DFT results

[hybrid DFT (HSE06)] V4NiGaC2 (P-6m2, #187): average volume per atom = 11.1 A^3/atom
[DFT-PBEsol] HfScZn2 (Fm-3m): elastic modulus C44 = 81.39 GPa, unscreened plasma energy averaged over polarisation directions = 3.304 eV, bulk resistivity × MFP, directional mean = 14.20 10⁻¹⁶ Ω m², isotropic Poisson ratio (VRH) = 0.296, polycrystalline longitudinal sound velocity = 4.496 km/s, vt (polycrystal) = 2.420 km/s
[r2SCAN+rVV10] W2Mo2SeS7 (P1): average volume per atom = 18.4 A^3/atom
[r2SCAN+rVV10+SOC] Ru2Al3 (I4/mmm, #139), -1% uniaxial strain along [100]: calculated band gap = 0.00 eV
[hybrid DFT (HSE06)] Al4P3As (Amm2, #38): calculated band gap = 2.03 eV
[PBEsol+D3(BJ)] SrMg2N2 (P-3m1, #164): calculated Eg^dir = 1.745 eV
[DFT-PBEsol] AgAlO2 (Pna21), +1.5% uniaxial strain along [001]: average volume per atom = 12.6 A^3/atom [expt.: unstrained AgAlO2 (Pna21): volume = 12.73 Å³/atom (diffraction)]
[N12] ferroelectric LiNbO3: calculated band gap = 3.66 eV [expt.: band gap = 4.0 eV (trigonal)]
[DFT (LDA)] CaF2 (Fm-3m), +3.38% shear strain between [110] and [001]: lowest zone-center optical phonon frequency (negative if imaginary) = 266.4 1/cm
[SevenNet-0+D3(BJ) (machine-learned potential)] Al2Se5 (C2/m, #12), -3% uniaxial strain along [010], other dimensions held: strain energy = 5.877 meV atom⁻¹, uniaxial stress (tension positive) = -2.587 GPa
[PET-MAD-S 1.6 (machine-learned potential)] Cs2HgSe (Fm-3m, #225): GH = 6.02 GPa, aggregate Young's modulus Y (VRH) = 15.93 GPa, elastic modulus C11 = 18.27 GPa, elastic modulus C12 = 13.49 GPa, elastic modulus C44 = 10.96 GPa, isotropic Poisson ratio (VRH) = 0.324
[DFT-PBEsol] YV2Ga2 (I4/mmm, #139), at 5 GPa: average volume per atom = 16.4 A^3/atom